{"compound": "RbNa7Co2O6 (rubidium sodium cobalt oxide)", "space_group": "C2/m, No. 12", "method": "PBE+U", "magnetic moment per atom [μ_B/atom]": 0.00}
{"compound": "rock-salt tantalum carbide", "space_group": "Fm-3m, No. 225", "method": "DFT (LDA)", "DOS within ~0.2 eV of EF [states/eV per atom]": 0.325, "average Fermi velocity [10⁵ m/s]": 9.336}
{"compound": "Mg2Cd2I5Cl3", "system": "two-dimensional crystal", "method": "LAK", "CBM depth below vacuum [eV]": 3.53}
{"compound": "HfPbCSn", "space_group": "P3m1, No. 156", "method": "MACE-MPA-0 (machine-learned potential)", "remark": "without LO-TO splitting", "ω_max(Γ) [cm^-1]": 570}
{"compound": "Pb3SSe2", "space_group": "I4/mmm, No. 139", "method": "MS2", "remark": "doubtful: it includes the strain energy of another functional's geometry", "E_form [eV/atom]": -0.51}
{"compound": "Cr2CoGa", "space_group": "Fm-3m", "system": "at 3 GPa", "method": "DFT-PBE", "remark": "doubtful", "degree of spin polarisation around EF [%]": 67.41}
{"compound": "ZnSnS2 (zinc tin sulfide)", "space_group": "P-6m2, No. 187", "method": "DFT (r2SCAN)", "calculated band gap [eV]": 0.64}
{"compound": "B2 CoFe", "space_group": "Pm-3m, No. 221", "system": "(001)-plane biaxial strain: -2.4%", "method": "DFT-PBE", "magnetic moment per atom [μ_B/atom]": 2.21, "experiment": "unstrained CoFe (Pm-3m): saturation moment per atom = 2.5 μB (0 K)"}
{"compound": "Rb2SeCl3I3", "space_group": "R3m, No. 160", "system": "under 2 GPa", "method": "DFT-PBEsol", "calculated smallest valence-to-conduction band gap at the same k-point [eV]": 1.188}
{"compound": "intermetallic YMg", "space_group": "Pm-3m, No. 221", "system": "same cell size and shape as YZn", "method": "DFT-PBEsol", "bulk modulus B0 [GPa]": 81}
{"compound": "ZnGeN2", "space_group": "R3m", "method": "DFT (r2SCAN)", "volume per atom [Å³ per atom]": 11.5, "experiment": "ZnGeN2 (Pna21): volume = 11.40 Å³/atom (diffraction)"}
{"compound": "intermetallic Ag2CuSn", "space_group": "Pm, No. 6", "method": "DFT-PBEsol", "E_form [eV/atom]": 0.02}
{"compound": "Ti2TaVC4", "space_group": "C2/m", "method": "DFT-PBE", "remark": "doubtful: it includes the strain energy of another functional's geometry", "E_form [eV/atom]": -0.79}
{"compound": "InAlN2 (indium aluminum nitride)", "space_group": "I-42d, No. 122", "method": "DFT-PBEsol", "energy relative to the P-6m2 phase [meV/atom]": -337.0}
{"compound": "Zn5SSe2Te2", "space_group": "Imm2", "system": "-1.6% uniaxial strain along [100]", "method": "DFT (r2SCAN)", "maximum distance from Te to its first-shell neighbors [Å]": 2.604, "average strain perpendicular to the loading direction [%]": 0.450}
{"compound": "anatase-type tin dioxide", "method": "DFT (r2SCAN)", "calculated band gap [eV]": 2.33, "experiment": "SnO2 (P42/mnm): band gap = 3.6 eV (n-type)"}